First-principles data

rock-salt HfN (space group Fm-3m) | DFT (PBE) | elastic stiffness constant C$_{44}$ 109.2 GPa | Poisson's ratio (Voigt–Reuss–Hill average) 0.265 | polycrystalline longitudinal elastic wave velocity v$_l$ 5.857 km s⁻¹ | transverse wave speed c$_T$ in a polycrystalline solid 3.313 km s⁻¹ | elastic-constant Debye temperature T$_D$ 485.8 K [observed: C44 = 150 GPa (rock salt), Poisson's ratio = 0.28 (sound velocity), Debye temperature = 421 K (B1, calorimetric, computed per mole of metal atoms only, low-temperature specific heat)]
CaLiAs (space group P-62m) | PET-OMAD-S (machine-learned potential) | elastic stiffness constant C$_{44}$ 43.95 GPa
LiLaSn$_2$O$_6$ (space group P4/mmm, tetragonal) | MACE-MPA-0 (machine-learned potential) | elastic stiffness constant C$_{44}$ 57.26 GPa | Poisson's ratio (Voigt–Reuss–Hill average) 0.294 | polycrystalline longitudinal elastic wave velocity v$_l$ 6.475 km s⁻¹ | transverse wave speed c$_T$ in a polycrystalline solid 3.499 km s⁻¹ | elastic-constant Debye temperature T$_D$ 488.6 K
KYF4 (space group R-3m) | PET-MAD-S 1.6 (machine-learned potential) | elastic stiffness constant C$_{44}$ 28.62 GPa | Poisson's ratio (Voigt–Reuss–Hill average) 0.274 | polycrystalline longitudinal elastic wave velocity v$_l$ 5.216 km s⁻¹ | transverse wave speed c$_T$ in a polycrystalline solid 2.910 km s⁻¹ | elastic-constant Debye temperature T$_D$ 384.0 K